| formula | space group | system | functional | remark | result | expt. |
|---|---|---|---|---|---|---|
| tetragonal Ag<sub>2</sub>Ge<sub>2</sub>Sr | I4/mmm | - | optB88-vdW | - | formation enthalpy -0.32 eV atom⁻¹ | - |
| tetragonal ordered CdTe<sub>0.5</sub>S<sub>0.5</sub> | P-4m2 | - | DFT (PBEsol) | - | length of lattice vector a 4.353 Å; lattice parameter c 6.116 Å; volumetric mass density 5.510 g/cm³; mean nearest-neighbour (NN) spacing 2.612 Å | - |
| SnPtSe4 | P2/c | -2.4% uniaxial strain along [010], other dimensions held | rev-vdW-DF2 | - | mean nearest-neighbour (NN) spacing 2.556 Å; shortest Sn–neighbor distance in the first coordination shell 2.696 Å; first-shell Sn bond distance (max.) 2.754 Å | - |
| ZnTe | F-43m | -1.2% biaxial strain in the (001) plane | Stillinger-Weber (force field) | without LO-TO splitting | highest Γ-point phonon frequency 283 cm^-1 | unstrained ZnTe (zinc blende, F-43m): highest zone-centre phonon 177 cm⁻¹ (single crystal, 300 K, off-resonance Raman) |
| BiSbO4 | P21/c | - | PBE+D3(BJ) | - | harmonic mean of the directional hole effective masses 1.252 mₑ | - |
| cubic PbZrO3 | Pm-3m | - | DFT (PBE) | - | volume 14.8 Å³/atom | PbZrO3 (Pbam): volume 14.25 Å³/atom (300 K, diffraction) |
| trigonal Al<sub>6</sub>C<sub>10</sub>Hf<sub>3</sub>V<sub>3</sub> | P-3m1 | under biaxial strain of -1.5% in the (0001) plane | DFT (PBEsol) | - | length of lattice vector a 3.206 Å; lattice parameter c 26.15 Å; volumetric mass density 6.923 g/cm³; mean nearest-neighbour (NN) spacing 2.043 Å; shortest Hf–neighbor distance in the first coordination shell 2.242 Å; first-shell Hf bond distance (max.) 2.385 Å | - |
| tetragonal AgSeTe<sub>2</sub> | I4/mmm | -3% uniaxial deformation along [001] | SevenNet-l3i5 (machine-learned potential) | - | volume 26.1 Å³/atom | - |
| orthorhombic CrS<sub>3</sub> | Ama2 | - | PBE+rVV10L | - | volume 24.9 Å³/atom | - |
| tetragonal ordered InAs<sub>0.5</sub>Sb<sub>0.5</sub> | P-4m2 | - | PBE+D3 | - | volume 32.5 Å³/atom | - |
| trigonal BiGaSe<sub>2</sub>Te | P3m1 | at a pressure of 0.5 GPa | r2SCAN+D3(BJ) | - | DOS within ~0.4 eV of E<sub>F</sub> 0.185 states/eV per atom | - |
| orthorhombic O<sub>6</sub>Pb<sub>2</sub>SbV | Amm2 | +1% uniaxial deformation along [010] | LAK | - | magnetic moment 0.17 Bohr magnetons per atom | - |
| cubic CSn<sub>7</sub> | P-43m | under biaxial strain of -4.5% in the (001) plane | DFT (PBEsol) | - | DOS within ~0.2 eV of E<sub>F</sub> 0.347 states/eV per atom; elastic strain energy 18.69 meV/atom; ⟨σ<sub>∥</sub>⟩ (tension positive) -2.320 GPa | - |
| GaTe | F-43m | - | DFT-LDA | - | DOS within ~0.2 eV of E<sub>F</sub> 0.891 states/eV per atom; Fermi velocity averaged over the Fermi surface 4.108 10⁵ m/s | - |
| hexagonal Ga<sub>2</sub>MgO<sub>6</sub>Si | P-6m2 | at a pressure of 3 GPa | DFT (PBE) | - | relative volume variation -2.372 % | - |
| 10H-CSi | P3m1 | at a pressure of 15 GPa | r2SCAN meta-GGA | - | relative volume variation -5.720 % | - |
| monoclinic ordered Sn<sub>0.5</sub>Ge<sub>0.5</sub>O<sub>2</sub> | P2/c | (100) biaxial strain, ε<sub>∥</sub> = -3.6%, ε<sub>⊥</sub> = 0 | r2SCAN meta-GGA | without LO-TO splitting | highest Γ-point phonon frequency 874 cm^-1 | - |
| trigonal CIn<sub>2</sub>S | P3m1 | under biaxial strain of +2% in the (0001) plane | PBEsol+D3(BJ) | - | calculated bandgap 0.00 eV | - |
| cubic HfPtSi | F-43m | keeping the TiPtSi lattice | PBEsol0 | - | calculated smallest valence-to-conduction band gap at the same k-point 3.823 eV | - |
| cubic Co<sub>3</sub>Mn<sub>5</sub> | Im-3m | - | r2SCAN+rVV10 | - | DOS within ~0.2 eV of E<sub>F</sub> 0.782 states/eV per atom; degree of spin polarisation around E<sub>F</sub> 52.36 %; maximum site-projected spin moment 3.566 μB | - |
| hexagonal B<sub>6</sub>Mn<sub>2</sub>Ta | P6/mmm | - | MACE-MPA-0 (machine-learned potential) | without LO-TO splitting | highest Γ-point phonon frequency 903 cm^-1 | - |
| trigonal C<sub>2</sub>SiZr | P3m1 | under biaxial strain of -1.6% in the (0001) plane | r2SCAN meta-GGA | - | lattice strain perpendicular to the (0001) planes 0.783 % | - |
| rhombohedral CdPbSnTe<sub>4</sub> | R3m | -4.5% uniaxial deformation along [0001] | rev-vdW-DF2 | - | volume 31.2 Å³/atom | - |
| trigonal Bi<sub>2</sub>Ca<sub>2</sub>Se<sub>5</sub> | P-3m1 | keeping the Pb<sub>2</sub>Bi<sub>2</sub>Se<sub>5</sub> lattice | rev-vdW-DF2 | - | harmonic mean of the directional hole effective masses 0.660 mₑ | - |
| hexagonal BiSn | P6<sub>3</sub>/mmc | - | WC | - | DOS within ~0.2 eV of E<sub>F</sub> 0.542 states/eV per atom | - |
| trigonal O<sub>3</sub>Sb<sub>2</sub> | P-3m1 | - | DFT (PBEsol) | - | lowest Γ-point phonon frequency excluding acoustic modes (imaginary reported as negative) -145.4 cm^-1 | - |
| tetragonal CaTiO3 | I4/mcm | -1% biaxial strain in the (001) plane | PET-MAD-S 1.6 (machine-learned potential) | - | elastic strain energy 2.302 meV/atom; ⟨σ<sub>∥</sub>⟩ (tension positive) -3.363 GPa | - |
| monoclinic NbO<sub>4</sub>Y | P2<sub>1</sub> | (001) biaxial strain, ε<sub>∥</sub> = -3%, ε<sub>⊥</sub> = 0 | vdW-DF-cx | - | calculated bandgap 2.53 eV | unstrained NbO4Y (monoclinic fergusonite, C2/c): band gap 4.56 eV (powder, 300 K, diffuse reflectance) |
| monoclinic BiSbTe<sub>3</sub> | P2<sub>1</sub>/m | under biaxial strain of -0.5% in the (001) plane | PBE+D3(BJ) | - | first-shell Te bond distance (max.) 3.223 Å | - |
| purple plague (AuAl2) | Fm-3m | +0.8% uniaxial strain along [001] | DFT (PBE) | - | volumetric mass density 7.488 g/cm³; mean nearest-neighbour (NN) spacing 2.624 Å; shortest Al–neighbor distance in the first coordination shell 2.624 Å; first-shell Al bond distance (max.) 2.624 Å; avg. transverse strain ε<sub>T</sub> -0.323 % | unstrained AuAl2 (fcc, Fm-3m): density 7.71 g/cm³ (X-ray density from lattice constant) |
| Co2Cu | I4/mmm | - | DFT (PBEsol) | doubtful: it includes the strain energy of another functional's geometry | formation enthalpy 0.13 eV atom⁻¹ | - |
| MgGeN2 | R3m | - | GW (G0W0 from PBE) | - | calculated smallest valence-to-conduction band gap at the same k-point 1.081 eV | MgGeN2 (Pna21): band gap 4.28 eV (film, optical transmittance) |